Calculated properties

Task: estimate the CHGNet 0.3.0 (machine-learned potential) result for rhombohedral Ag2TaNbO6 in R3 (under biaxial strain of +0.8% in the (11-20) plane).
Answer: atomic volume 12.8 Å^3/atom

Q: What does SevenNet-0 (machine-learned potential) give for Ti2Ru4IrAl3 in P4mm (-1.6% biaxial strain in the (001) plane)?
A: The atomic volume is 13.9 Å^3/atom.

Task: estimate the PBEsol+D3(BJ) result for tetragonal Li6NI3 in I4/m.
Answer: atomic volume 19.5 Å^3/atom

Task: estimate the PBE+D3(BJ) result for trigonal HfZrS4 in P-3m1 (under biaxial strain of -1.2% in the (0001) plane).
Answer: atomic volume 21.2 Å^3/atom

Task: estimate the rigid-ion Morse (force field) result for argutite (germanium dioxide) (initial structure: rutile).
Answer: atomic volume 9.4 Å^3/atom
When it is measured, the volume is 9.23 Å³/atom (diffraction).

Q: What does r2SCAN give for orthorhombic Cu6InSn in Pmm2?
A: The atomic volume is 14.9 Å^3/atom.

Q: What does revPBE give for hexagonal La2O3 in P-3m1 (+1.5% biaxial strain in the (0001) plane)?
A: The atomic volume is 17.2 Å^3/atom.
In experiments on unstrained La2O3 (Ia-3), the volume is 18.62 Å³/atom (diffraction).

Q: What does PET-OMat-S (machine-learned potential) give for Cd5Se2Te3 in I-4m2?
A: The atomic volume is 33.7 Å^3/atom.

Q: What does PET-MAD-S 1.6 (machine-learned potential) give for tetragonal Ti2HfCN2 in I4mm?
A: The atomic volume is 10.6 Å^3/atom.

Q: What does r2SCAN give for monoclinic Ti4GeSi7 in C2 (uniaxial [001] strain of +3%)?
A: The atomic volume is 14.5 Å^3/atom.

Task: estimate the SevenNet-l3i5 (machine-learned potential) result for HfZr2TaMo2 in Imm2 (-3% biaxial strain in the (001) plane).
Answer: atomic volume 19.2 Å^3/atom

Q: What does r2SCAN give for CaHgC2O6 in R-3?
A: The atomic volume is 12.4 Å^3/atom.

Q: What does SevenNet-l3i5 (machine-learned potential) give for rhombohedral CaZnSn2O6 in R3?
A: The atomic volume is 12.9 Å^3/atom.

Task: estimate the LDA result for trigonal Zr2S2SeTe in P3m1.
Answer: atomic volume 23.3 Å^3/atom

Q: What does SevenNet-0 (machine-learned potential) give for orthorhombic Pb2ZrSnO6 in Pmm2?
A: The atomic volume is 14.7 Å^3/atom.

Q: What does SevenNet-l3i5 (machine-learned potential) give for rhombohedral CuSnO3 (copper stannate) in R32?
A: The atomic volume is 11.7 Å^3/atom.

Q: What does PBEsol give for monoclinic Mg3Zn5S8 in Pm?
A: The atomic volume is 21.5 Å^3/atom.

Q: What does PBEsol give for orthorhombic CsPbBr2I in Amm2 (uniaxial [100] strain of +3%)?
A: The atomic volume is 44.6 Å^3/atom.

Q: What does PET-OMat-S (machine-learned potential) give for alpha-silicon nitride in P31c (under biaxial strain of +1.5% in the (11-20) plane)?
A: The atomic volume is 10.9 Å^3/atom.
In the lab, unstrained Si3N4 (P31c) shows a volume of 10.49 Å³/atom (diffraction).

Q: What does PBEsol give for rhombohedral Fe2AsBr in R-3m (remark: doubtful)?
A: The atomic volume is 17.1 Å^3/atom.

Q: What does PBEsol give for InN (indium nitride) (under biaxial strain of +2% in the (0001) plane)?
A: The atomic volume is 15.8 Å^3/atom.
Experiment gives unstrained InN (P63mc) a volume of 15.39 Å³/atom (diffraction).

Task: estimate the r2SCAN+D3(BJ)-ATM result for rhombohedral InAl2BSb4 in R3m.
Answer: atomic volume 27.7 Å^3/atom

Q: What does EAM (force field) give for Fe5Co6Pt2Cu in P4mm?
A: The atomic volume is 11.5 Å^3/atom.

Q: What does PBE+D3(BJ) give for SbNbP2I2 in P-6m2?
A: The atomic volume is 23.4 Å^3/atom.

Task: estimate the PBE+D3(BJ) result for orthorhombic AgCuAu2Sn2 in Immm (uniaxial [001] strain of -0.75%).
Answer: atomic volume 19.2 Å^3/atom

Q: What does PET-OMat-S (machine-learned potential) give for tetragonal Ba2Mn2Sb3Bi in I4mm (under biaxial strain of +1.5% in the (001) plane)?
A: The atomic volume is 31.8 Å^3/atom.

Q: What does MACE-MPA-0 (machine-learned potential) give for hexagonal LiZnSb in P63mc (at 3 GPa)?
A: The atomic volume is 19.5 Å^3/atom.

Task: estimate the PBEsol result for TaN in P-62m (+1.6% uniaxial strain along [0001]).
Answer: atomic volume 11.3 Å^3/atom
Experimentally, unstrained TaN (P-62m) has a volume of 11.34 Å³/atom (diffraction).

Q: What does PBEsol give for fluorite-type niobium dihydride in Fm-3m?
A: The atomic volume is 7.7 Å^3/atom.
Experiment gives NbH2 (Fm-3m) a volume of 7.92 Å³/atom (diffraction).

Task: estimate the PBE result for tetragonal BaPbZr2O6 in P4/mmm.
Answer: atomic volume 14.9 Å^3/atom

Task: estimate the MEAM (force field) result for L12 Pd3Fe in Pm-3m (+1.2% biaxial strain in the (001) plane).
Answer: atomic volume 14.3 Å^3/atom

Q: What does non-SCC DFTB (tight binding) give for SiO2 in P6422 (+0.8% biaxial strain in the (0001) plane)?
A: The atomic volume is 13.1 Å^3/atom.
Experimentally, unstrained SiO2 (P6222) has a volume of 13.23 Å³/atom (diffraction).